First-principles data

We ran PET-OMat-S (machine-learned potential) on Sn5STe4 in I4/mmm (remark: without LO-TO splitting) and found that its ω_max(Γ) is 169 cm-1. As measured, Si0.5Ge0.5 (diamond-type random alloy, Fd-3m) has a highest zone-centre phonon of 490 cm⁻¹ (film, 300 K, Raman scattering). We ran PET-MAD-S 1.6 (machine-learned potential) on rhombohedral ordered Si0.5Ge0.5 in R3m, No. 160 (+0.5% equibiaxial strain in (0001)) (remark: without LO-TO splitting) and found that its ω_max(Γ) is 457 cm-1. When monoclinic Fe3CoPd3 in Cm, No. 8 is calculated with PET-OMat-S (machine-learned potential) (remark: without LO-TO splitting), the ω_max(Γ) is 242 cm-1. We ran PET-OMat-S (machine-learned potential) on a 2D form of Sb2Te3 (-0.8% uniaxial strain along the shortest lattice vector) (remark: without LO-TO splitting) and found that its ω_max(Γ) is 171 cm-1. We ran DFT (PBEsol) on tetragonal Be2RuPt in P4/mmm, No. 123 (remark: without LO-TO splitting) and found that its ω_max(Γ) is 502 cm-1. We ran DFT (PBEsol) on trigonal Si3Ge2Sn in P3m1, No. 156 (+1% equibiaxial strain in (0001)) (remark: without LO-TO splitting) and found that its ω_max(Γ) is 456 cm-1. When ZnO (P63mc) is measured, the highest zone-centre phonon is 551.7 cm⁻¹ (single crystal, 10 K, inelastic neutron scattering). When B3 ZnO is calculated with PET-MAD-S 1.6 (machine-learned potential) (remark: without LO-TO splitting), the ω_max(Γ) is 390 cm-1. We ran PET-OMat-S (machine-learned potential) on CaF2-type CoSi2 (-2% equibiaxial strain in (001)) (remark: without LO-TO splitting) and found that its ω_max(Γ) is 342 cm-1. We ran PET-OMat-S (machine-learned potential) on tetragonal Co3Pd3Sb2 in P4mm, No. 99 (remark: without LO-TO splitting) and found that its ω_max(Γ) is 223 cm-1. We ran MACE-MPA-0 (machine-learned potential) on TmLa in P-6m2 (remark: without LO-TO splitting) and found that its ω_max(Γ) is 48 cm-1. Measurements on unstrained CuInO2 (3-layer polytype, R-3m) find a highest zone-centre phonon of 678 cm⁻¹ (powder, Raman). We ran PET-OMat-S (machine-learned potential) on 3R-CuInO2 (-2% equibiaxial strain in (0001)) (remark: without LO-TO splitting) and found that its ω_max(Γ) is 634 cm-1. We ran MACE-MPA-0 (machine-learned potential) on orthorhombic Ta2AuLi in Pmmm, No. 47 (remark: without LO-TO splitting) and found that its ω_max(Γ) is 413 cm-1. We ran DFT (r2SCAN) on a sheet of InGaTe2 (remark: without LO-TO splitting) and found that its ω_max(Γ) is 244 cm-1. Measurements on Sc2O3 (Ia-3) find a highest zone-centre phonon of 669 cm⁻¹ (powder, Raman). We ran DFT (r2SCAN) on Sc2O3 in R-3c (remark: without LO-TO splitting) and found that its ω_max(Γ) is 649 cm-1. When Ga2PAs in P-4m2 (+0.5% biaxial strain in the (100) plane) is calculated with DFT (r2SCAN) (remark: without LO-TO splitting), the ω_max(Γ) is 364 cm-1. When rhombohedral ordered GeS0.5Se0.5 in R-3m, No. 166 is calculated with DFT-LDA (remark: without LO-TO splitting), the ω_max(Γ) is 208 cm-1. As measured, InSb (zinc blende, F-43m) has a highest zone-centre phonon of 180 cm⁻¹ (Raman spectroscopy). We ran DFT (PBE) on wurtzite InSb (remark: without LO-TO splitting) and found that its ω_max(Γ) is 166 cm-1. We ran DFT-LDA on hexagonal MoSeTe in P-6m2, No. 187 (-2% equibiaxial strain in (0001)) (remark: without LO-TO splitting) and found that its ω_max(Γ) is 343 cm-1. When orthorhombic TiAl in Cmmm, No. 65 is calculated with DFT (r2SCAN) (remark: without LO-TO splitting), the ω_max(Γ) is 315 cm-1. When a 2D form of GaS (uniaxial strain of +0.5% in the sheet plane, transverse to the shortest primitive vector) is calculated with DFT (PBE) (remark: without LO-TO splitting), the ω_max(Γ) is 356 cm-1. When ZnPbSSe in R3m is calculated with DFT (PBEsol) (remark: without LO-TO splitting), the ω_max(Γ) is 213 cm-1. In experiments on Ge0.25Si0.75 (diamond-type random alloy, Fd-3m), the highest zone-centre phonon is 502 cm⁻¹ (film, 300 K, Raman scattering). When monoclinic ordered Ge0.25Si0.75 in P2/m, No. 10 (-0.8% equibiaxial strain in (100)) is calculated with SevenNet-0 (machine-learned potential) (remark: without LO-TO splitting), the ω_max(Γ) is 401 cm-1. We ran DFT (PBE) on rhombohedral Li2SnMoO6 in R3, No. 146 (remark: without LO-TO splitting) and found that its ω_max(Γ) is 800 cm-1. We ran PET-OMat-S (machine-learned potential) on cubic Sc3AuN in Pm-3m, No. 221 (remark: without LO-TO splitting) and found that its ω_max(Γ) is 432 cm-1.